Calculated properties

DFT (PBEsol) run on rhombohedral InNiF6 (R-3, No. 148), spin-restricted finished: mean atomic volume = 12.8 A^3/atom
HSEsol run on orthorhombic Sc2TaCo (Imm2, No. 44) finished: computed band gap = 0.00 eV
PBEsol+DMFT run on tetragonal Fe5Pt4Ni (P4/mmm, No. 123), uniaxially strained by -0.75% along [001] finished: largest persistent d-electron local moment in the paramagnet = 2.502 μ_B, largest unscreened (instantaneous) d-shell local moment = 2.761 μ_B
DFT (r2SCAN) run on rhombohedral tungsten dinitride (R-3m, No. 166) (remark: doubtful) finished: calculated density = 12.01 g/cm³; vs experiment: WN2 (phase not stated): density = 7.7 g/cm³ (298 K)
PET-OMat-S (machine-learned potential) run on Sn5Se7 (C2/m) finished: shear modulus (VRH average) = 12.13 GPa, polycrystalline Young's modulus (Hill) = 30.09 GPa, ν (Hill average) = 0.240, polycrystalline longitudinal sound velocity = 2.511 km/s, transverse elastic wave velocity in the polycrystal = 1.468 km/s, Debye temperature from elastic constants = 159.3 K
hybrid DFT (HSE06) run on tetragonal SrFe2Se4 (I4/m, No. 87), +2.4% isotropic strain within the (001) plane finished: density of states N(E) averaged over approximately E_F ± 0.2 eV = 0.238 states/eV per atom, spin polarization around the Fermi energy = 100 %, largest on-site spin moment = 2.874 μ_B
DFT (PBEsol) run on orthorhombic Mo3CoPt2Ni2 (Pmmm, No. 47), using the Fe3CoPt2Ni2 cell parameters finished: density of states N(E) averaged over approximately E_F ± 0.2 eV = 0.961 states/eV per atom
HSE03 run on monoclinic HfVSe3Te (Pm, No. 6), using the HfTaSe3Te cell parameters finished: largest on-site spin moment = 1.813 μ_B
DFT (r2SCAN) run on orthorhombic CuHg2GaSe4 (Aem2, No. 39) finished: ΔH_f = -0.40 eV atom⁻¹
optB88-vdW run on orthorhombic Pt3Al (Cmmm, No. 65) (remark: doubtful: it includes the strain energy of another functional's geometry) finished: ΔH_f = -0.58 eV atom⁻¹; vs experiment: Pt3Al (P4/mbm): formation enthalpy = -280 kJ/mol, or -0.7255 eV/atom (quoted from the de Boer 1988 and Pretorius 1991 compilations)
r2SCAN+rVV10 run on TlSbSe (Cm) finished: ΔH_f = -0.21 eV atom⁻¹
DFT (PBEsol) run on orthorhombic Ta4ReWMnFe (Pmm2, No. 25) finished: density of states N(E) averaged over approximately E_F ± 0.4 eV = 0.588 states/eV per atom, spin polarization around the Fermi energy = 13.58 %, largest on-site spin moment = 0.619 μ_B
r2SCAN+D3(BJ) run on hexagonal arsenic monoselenide (P6_3/mmc, No. 194), P = 4.5 GPa finished: ⟨v_F⟩ = 6.161 10⁵ m/s, relative enthalpy ΔH vs. the Cmc21 polymorph = 324.0 meV/atom
DFT-LDA run on bismuth iridate pyrochlore, +0.75% isotropic strain within the (111) plane finished: density of states N(E) averaged over approximately E_F ± 0.4 eV = 0.348 states/eV per atom
EAM (force field) run on monoclinic Co4PtNi3 (C2/m, No. 12), -2.25% isotropic strain within the (100) plane finished: strain energy E_s = 13.82 meV/atom, mean in-plane stress (negative in compression) = -9.205 GPa
DFT (r2SCAN) run on Y2FeC (Immm), spins alternating (001) planes finished: density of states N(E) averaged over approximately E_F ± 0.4 eV = 0.698 states/eV per atom, largest on-site spin moment = 1.483 μ_B, ΔE relative to the FM-initialized calculation = 88.74 meV per Fe atom
MACE-MPA-0+D3(BJ) (machine-learned potential) run on tetragonal xenon difluoride (I4/mmm, No. 139) finished: lowest optical-branch frequency at the BZ center (negative for an imaginary mode) = 136.1 cm⁻¹
DFT (r2SCAN) run on hexagonal Fe3AlGe2 (P6/mmm, No. 191), ferromagnetically ordered (remark: doubtful) finished: ΔH_f = -0.06 eV atom⁻¹
DFT (r2SCAN) run on tetragonal Y3Ru2Pb (P4/mmm, No. 123) finished: mean atomic volume = 22.6 A^3/atom
DFT (PBEsol) run on tetragonal ZrTaNi2Si4 (P4mm, No. 99) finished: ΔH_f = -0.66 eV atom⁻¹
DFT (PBEsol) run on cubic CoRu7 (Fm-3m, No. 225) finished: ν (Hill average) = 0.242, polycrystalline longitudinal sound velocity = 7.064 km/s, transverse elastic wave velocity in the polycrystal = 4.121 km/s, Debye temperature from elastic constants = 578.7 K
hybrid DFT (HSE06) run on orthorhombic Ni2PdAgIn2 (Amm2, No. 38) finished: computed band gap = 0.00 eV
MACE-MPA-0 (machine-learned potential) run on monoclinic Cs2KHSe2O8 (C2/m, No. 12) finished: mean atomic volume = 19.5 A^3/atom
hybrid DFT (HSE06) run on monoclinic Ba2UP2O10 (C2/m, No. 12) finished: ΔH_f = -3.05 eV atom⁻¹
DFT-LDA run on NiC2O4 (P21/c) finished: largest on-site spin moment = 1.508 μ_B
DFT (r2SCAN) run on rhombohedral nickel (R-3m, No. 166) finished: polycrystalline longitudinal sound velocity = 6.186 km/s, transverse elastic wave velocity in the polycrystal = 3.357 km/s, Debye temperature from elastic constants = 508.4 K; vs experiment: Ni (Fm-3m): longitudinal speed of sound = 5480 m/s; Ni (fcc, Fm-3m): transverse speed of sound = 3105 m/s (polycrystal); Ni (phase not stated): Debye temperature = 375 K (100 to 300 K, calorimetric, chosen to fit specific heat at 100-300 K)
DFT (r2SCAN) run on tetragonal V8Ru3Pd (P4/mmm, No. 123) (remark: doubtful) finished: lowest optical-branch frequency at the BZ center (negative for an imaginary mode) = 62.19 cm⁻¹
WC run on Ba2MgS2Br2 (I4/mmm), +3.6% biaxial strain in the (001) plane finished: strain energy E_s = 19.75 meV/atom, mean in-plane stress (negative in compression) = 2.852 GPa
DFT (r2SCAN) run on Hf2CS MAX phase (P6_3/mmc, No. 194) finished: ΔH_f = -1.55 eV atom⁻¹
DFT (r2SCAN) run on rhombohedral CaZnCdTeO6 (R3, No. 146) finished: median energy of optical transitions = 9.476 eV
DFT (PBEsol) run on hexagonal Hg2NCl (P6_3/mmc, No. 194) finished: C13 = 48.01 GPa, C33 = 96.75 GPa, C44 = 6.83 GPa, ν (Hill average) = 0.422, polycrystalline longitudinal sound velocity = 3.188 km/s, transverse elastic wave velocity in the polycrystal = 1.171 km/s
hybrid DFT (HSE06) run on InGa2Sc3N6 (Amm2), +2% biaxial strain in the (001) plane, other dimensions held finished: computed band gap = 1.15 eV